Computed values

When BrNa2O2 [C2/c] is calculated with HSE06, the theoretical minimum vertical gap between the valence and conduction bands is 2.65 eV.
When GeO6TeZn [P312] is calculated with derived from HSE06, and from the Bethe-Salpeter equation (on r2SCAN's bands, from G0W0's gap), with any spin-orbit correction, the optical gap (first bright exciton, SOC-corrected) is 4.49 eV.
We ran r2SCAN on CdH4O4P2 [C2/c] and found that its ε_elec from r2SCAN is 2.75.
We ran r2SCAN on CeGeZn [P63/mmc] and found that its density is 6.91 g/cm^3, its energy above the convex hull of competing phases is -79 meV atom⁻¹, its E_coh is 3.85 eV atom⁻¹ and its DOS(EF) is 0.28 per eV per atom.
We ran r2SCAN on ZnIn4P4S [R3m] and found that its bulk modulus B0 is 68 GPa.
We ran r2SCAN on CaN5Zr4 [I4/m] and found that its shear modulus G is 162 GPa and its modulus of elasticity in tension is 395 GPa.
We ran r2SCAN+U on Mg2Mn3O8 [R-3m] and found that its r2SCAN+U BTE phonon MFP at 50% thermal conductivity accumulation at room temperature is 69.2 nm and its r2SCAN+U BTE 4ph share of heat-carrying phonon scattering at room temperature is 3.9 %.
We ran MPB, on r2SCAN with the gap of HSE06 on La2SiO5 [P21/c] and found that its minimum waveguide pitch (two guides, λ = 532 nm) is 1154 nm.
When Ca3O12Si3Ti2 [Ia-3d] is calculated with HSE06, the theoretical VBM–CBM gap is 3.12 eV.
We ran a photodiode's simulation (drift-diffusion, with HSE06's gap and AMSET on r2SCAN's bands) on Ag4O4Si [P42/n] and found that its photodiode cut-off frequency is 2.188 GHz, its efficiency-bandwidth product is 2.19 GHz, its photodiode saturation current density is 141.6 A/cm² and its quantum efficiency at a wavelength of 213 nm is 100 %.
When CeOBr2 [P63/mmc] is calculated with r2SCAN's bands fitted to HSE06's (with spin-orbit coupling), the HSE06+SOC band gap of the bands used is 1.76 eV.
We ran Boltzmann equation in r2SCAN on CaMoN3 [C2/m] and found that its off-diagonal share of the lattice thermal conductivity at room temperature from r2SCAN Boltzmann transport is 3.79 %, its lattice thermal conductivity anisotropy ratio κ_max/κ_min at room temperature (BTE, r2SCAN) is 1.99, its 300 K lattice thermal conductivity (LTC) in the lowest-κ direction from r2SCAN Boltzmann transport calculations is 4.88 W/(m·K), its average phonon linewidth-to-frequency ratio at room temperature from the Boltzmann transport equation with r2SCAN is 1.93 %, its mean κ_lat at room temperature obtained by solving the phonon Boltzmann equation with r2SCAN force constants is 7.26 W/(m·K) and its mean phonon thermal conductivity κph at room temperature and 20 nm grain size calculated with the r2SCAN functional is 3.49 W/(m·K).
We ran linear response in r2SCAN on Al3RuSc4 [Im-3m] (spin-orbit: if heavy) and found that its EPC constant λ is 0.96.
We ran r2SCAN on FeMo5V6 [Immm] and found that its net magnetization is 0.04 μ_B/atom.
When Cu2VO3(AsO4) [Cc] is calculated with Meep, on r2SCAN+U with the gap of HSE06, the wire-grid polarizer extinction ratio at 365 nm is 0.0 dB and the transmission of the wire grid at 365 nm is 96 %.
We ran r2SCAN on the (103) surface of LaNb2Ge2 [I4/mmm] and found that its workfunction is 3.36 eV.
When HfTi3Sn4O12 [I4mm] is calculated with HSE06, the V/N is 13.7 Å³/atom.
In experiments on FeIn2S4 (alloy, Fd-3m), the band gap is 1.38 eV (300 K, optical transmission). When FeIn2S4 [P-3m1] is calculated with HSE06, the theoretical minimum vertical gap between the valence and conduction bands is 1.80 eV.
We ran r2SCAN on Ba3Ir [Pnma] and found that its V/N is 41.8 Å³/atom.
We ran HSE06+D3 on Ag2PbSe2Te [Cmc21] and found that its theoretical minimum vertical gap between the valence and conduction bands is 0.07 eV, its density is 6.72 g/cm^3 and its energy above the convex hull of competing phases is 218 meV atom⁻¹.
When Bi2Hg(01-12) [P-3m1] is calculated with r2SCAN+rVV10 (remark: perhaps lowered by a distortion), the surface energy is 0.44 J/m2.
We ran MPB, on r2SCAN with the gap of HSE06 on Ge3Os2 [Pbcn] (remark: the shortest wavelength that was tried) and found that its short-wavelength limit of anomalous group-velocity dispersion in a waveguide is 1079 nm.
We ran AMSET (on r2SCAN's bands) on Bi2S3 [Pnma] and found that its μe in the photodiode is 28.2 cm²/(V s) and its hole mobility in the photodiode is 7.7 cm²/(V s).
When O6Rh2Te [Pnnm] is calculated with r2SCAN+U, for its lowest face, the surface formation energy per unit area is 1.04 J/m2 and the ionisation energy (IE) for this crystal face is 6.44 eV.